r²SCAN gives YCu₂O₄ [C2/c] a mean atomic volume of 10.8 A^3/atom.
r²SCAN gives ReRh₂Pt [P4/mmm] an E_form of -0.16 eV/atom.
HSE06 gives MnO₂ [I4/m] a mean atomic volume of 11.1 A^3/atom. Experiment gives it a volume of 11.43 Å³/atom (diffraction).
r²SCAN gives a single gold impurity atom in ScHf₅N₅ [C2/m] an enthalpy of solution of Au of 2.91 eV, an Au dissolution enthalpy under solute-saturated conditions of 3.94 eV and a volume change per Au solute atom of 4.8 Å³.
r²SCAN gives a (310)-oriented surface of Ba₁₁Sr₄CaO₁₆ [I4/mmm] a specific surface energy of 0.56 J m-2.
an optimally tuned hybrid with spin-orbit coupling predicts that HgBeTe₂ [I-42d] has a theoretical bandgap of 1.81 eV.
r²SCAN predicts that the neutral point defect V_Al in Sc₃Ag₄Al₄ [Immm] (Al-rich) has a defect formation enthalpy ΔH_f of 1.13 eV.
r²SCAN gives Ca₂MnPd₇P₃ [I-4m2] a mass per unit volume of 7.39 g/cm^3, an E_hull (compound itself excluded from the hull) of -15 meV atom⁻¹, a cohesive energy (E_coh) of 4.40 eV/atom and a total density of states (TDOS) at E_F of 0.33 per eV per atom.
HSE06 with spin-orbit coupling predicts that CuZn₂GaTe₄ [I-42m] has a HSE06 VBM valley splitting of 0.000 meV and an E_g^dir − E_g (HSE06+SOC) of 0.04 eV.
r2SCAN with the RPA's correction gives CsCl-type RhGa a RPA-corrected average energy of a set of vacancies of 0.37 eV.
r2SCAN+D4 predicts that TaPtTe₅ [Cmcm] has an E_form of -0.40 eV/atom.
r²SCAN gives Bi3PtTa12O36 [P1] a mass per unit volume of 8.78 g/cm^3, an E_hull (compound itself excluded from the hull) of 56 meV atom⁻¹ and a cohesive energy (E_coh) of 6.74 eV/atom.
r²SCAN gives a neutral N vacancy in Hf2CuN [Cmcm] a net moment change per monovacancy (ΔM_vac) of 0.00 Bohr magnetons.
r²SCAN gives Hf2Si [P63/mmc] a crystal elongation from the Wulff construction of 1.05, an equilibrium crystal shape (ECS) flatness of 1, an area fraction of the dominant facet family in the Wulff shape of 43 %, a Wulff-shape surface energy Σγ_hkl A_hkl/ΣA_hkl of 1.832 J m-2, a ΔE_f (5 nm particle) of -0.228 eV/atom and a Wadell sphericity of the Wulff polyhedron of 0.95.
vdW-DF3-opt2 gives Zr₅As₂Te₄ [R-3m] a mass per unit volume of 7.01 g/cm^3, an E_hull (compound itself excluded from the hull) of 6 meV atom⁻¹ and a total density of states (TDOS) at E_F of 0.29 per eV per atom.
r²SCAN gives a (100)-oriented surface of MgHgSe₂ [I-42d] a specific surface energy of 0.38 J m-2.
RPBE gives the (0001) surface of alpha-Ta2C [P-3m1] (slab: large) an E_ads(H) from RPBE of -1.11 eV.
r²SCAN predicts that a (111)-oriented surface of YAg [Pm-3m] has a specific surface energy of 1.18 J m-2.
r²SCAN gives BaMg₂ [P6₃/mmc] an E_form of -0.10 eV/atom. As measured, it has a formation enthalpy of -6.4 kJ/mol, or -0.022 eV/atom (Laves phase).
HSE06 gives Ba₂BiFeS₅ [Pnma] a theoretical bandgap of 2.18 eV. Experiment gives Ba2BiFeS5 (Pnma) a band gap of 1.28 eV (orthorhombic Pnma, powder, UV-vis-NIR absorption).
r2SCAN+rVV10 predicts that Ca₆Bi₃O₂ [I4/mmm] has a bulk modulus K of 50 GPa.
r2SCAN+U gives the neutral point defect v_V in brannerite-type ZnV₂O₆ a net moment change per monovacancy (ΔM_vac) of 1 Bohr magnetons.
r2SCANh gives Cd₂Ge₂Sb₃P [C2] a theoretical min. direct gap of 0.50 eV, a mass per unit volume of 5.53 g/cm^3 and an E_hull (compound itself excluded from the hull) of 50 meV atom⁻¹.
r2SCAN+U predicts that GdCrTeO₆ [P-31c] has an OH adsorption free energy of 0.66 eV, an O₂ evolution overvoltage of 0.98 V, a ΔG(OH* → O*) of 0.94 eV and an absolute difference between 1.6 eV and the free energy change of the OH-to-O step of 0.66 eV.
r²SCAN gives Ti₃Ni₄Al₂ [P-3m1] an E_form of -0.55 eV/atom.
G0W0 from r2SCAN gives orthorhombic ZnSiN₂ [Pna2₁] a bandgap calculated with G0W0 of 5.23 eV.
r2SCAN+rVV10 predicts that Ag₂CdSiO₄ [I-4] has a theoretical bandgap of 0.21 eV.
r2SCAN+rVV10 predicts that Ag2GeSeS2 [Cmc21] has a bulk modulus K of 56 GPa.
r²SCAN gives a (001)-oriented surface of LiGeTaO₅ [C2/c] a specific surface energy of 1.16 J m-2.
r2SCAN+rVV10 predicts that the neutral point defect V_Se in Cu₂Ga₂TeSe₃ [C2] (Se-rich) has a defect formation enthalpy ΔH_f of 2.73 eV.
r2SCAN+rVV10 gives HgCdO₂ [C2/m] a bulk modulus K of 69 GPa.
r²SCAN predicts that Rh₂SnSb [Pmc2₁] has a theoretical bandgap of 0.00 eV.